formula & space group & case & method & remark & result & experimental value \\
\hline
ordered BeIr$_{2}$Ga$_{0.5}$Al$_{0.5}$ & R$\bar{3}$m, no. 166 & -0.8% equibiaxial strain in (0001) & DFT (PBEsol) & - & near-Fermi-level density of states (DOS, window half-width ≈ 0.2 eV) 0.266 states/eV per atom; energy relative to the unstrained structure 2.205 meV atom⁻¹; mean biaxial stress (tension positive) -3.516 GPa & - \\
IrPdNi₂Si₄ & No. 6 & - & RPBE & - & near-Fermi-level density of states (DOS, window half-width ≈ 0.2 eV) 0.262 states/eV per atom & - \\
YRe$_{2}$SiC & Cmcm, no. 63 & -1% equibiaxial strain in (001) & DFT (PBE) & - & near-Fermi-level density of states (DOS, window half-width ≈ 0.2 eV) 0.452 states/eV per atom; energy relative to the unstrained structure 3.771 meV atom⁻¹; mean biaxial stress (tension positive) -3.489 GPa & - \\
TaVW$_{2}$ & P2/m, no. 10 & - & r2SCAN meta-GGA & - & near-Fermi-level density of states (DOS, window half-width ≈ 0.2 eV) 0.817 states/eV per atom & - \\
Y4Pd4AlBi & P4/m & - & WC & - & near-Fermi-level density of states (DOS, window half-width ≈ 0.2 eV) 0.574 states/eV per atom & - \\
VWS₃Te & No. 156 & - & DFT (PBE) & - & near-Fermi-level density of states (DOS, window half-width ≈ 0.2 eV) 0.392 states/eV per atom; spin polarisation of the electronic states near the Fermi level -51.80 %; maximum atom-resolved spin moment 0.882 μB & - \\
In$_{2}$GaNSb$_{2}$ & P3m1, no. 156 & - & DFT (PBE) & - & near-Fermi-level density of states (DOS, window half-width ≈ 0.2 eV) 0.210 states/eV per atom; G$_{VRH}$ 19.57 GPa; Young's modulus (Voigt–Reuss–Hill average) 51.71 GPa; single-crystal elastic constant C11 70.15 GPa; single-crystal elastic constant C12 34.91 GPa; single-crystal elastic constant C13 31.98 GPa & - \\
CuSbTe$_{2}$ & Pmn2$_{1}$, no. 31 & - & DFT-LDA & - & near-Fermi-level density of states (DOS, window half-width ≈ 0.2 eV) 0.550 states/eV per atom & - \\
RuNi$_{2}$Si & Fm$\bar{3}$m, no. 225 & - & WC & - & near-Fermi-level density of states (DOS, window half-width ≈ 0.2 eV) 1.197 states/eV per atom; mean Fermi speed 1.718 10⁵ m/s & - \\
NaBaInP2 & P-4m2 & - & DFT-LDA & doubtful & near-Fermi-level density of states (DOS, window half-width ≈ 0.2 eV) 0.334 states/eV per atom & - \\
CoPt$_{2}$NiSi$_{2}$ & R3m, no. 160 & - & rev-vdW-DF2 & - & near-Fermi-level density of states (DOS, window half-width ≈ 0.2 eV) 0.318 states/eV per atom & - \\
V3Fe3Sn2 & P-6m2 & - & optB88-vdW & - & near-Fermi-level density of states (DOS, window half-width ≈ 0.2 eV) 0.836 states/eV per atom; spin polarisation of the electronic states near the Fermi level 19.42 %; maximum atom-resolved spin moment 1.935 μB & - \\
L12 Ni3Fe & Pm-3m & - & DFT (PBEsol) & - & near-Fermi-level density of states (DOS, window half-width ≈ 0.2 eV) 0.724 states/eV per atom; spin polarisation of the electronic states near the Fermi level -59.13 %; maximum atom-resolved spin moment 2.928 μB & ordered moment = 2.97 μB (for Fe, neutron diffraction) \\
VWSSe$_{3}$ & P3m1, no. 156 & - & PBE+D3(BJ) & - & near-Fermi-level density of states (DOS, window half-width ≈ 0.2 eV) 0.226 states/eV per atom; spin polarisation of the electronic states near the Fermi level -22.89 %; maximum atom-resolved spin moment 0.835 μB & - \\
CoB & Pnma, no. 62 & at 10 GPa & DFT (PBEsol) & doubtful & near-Fermi-level density of states (DOS, window half-width ≈ 0.2 eV) 0.171 states/eV per atom & - \\
TaRuAlCo & Pmmm, no. 47 & at the lattice parameters of TaRuIrCo & r2SCAN meta-GGA & - & near-Fermi-level density of states (DOS, window half-width ≈ 0.2 eV) 0.807 states/eV per atom; mean Fermi speed 3.364 10⁵ m/s; spin polarisation of the electronic states near the Fermi level -6.05 %; maximum atom-resolved spin moment 0.513 μB & - \\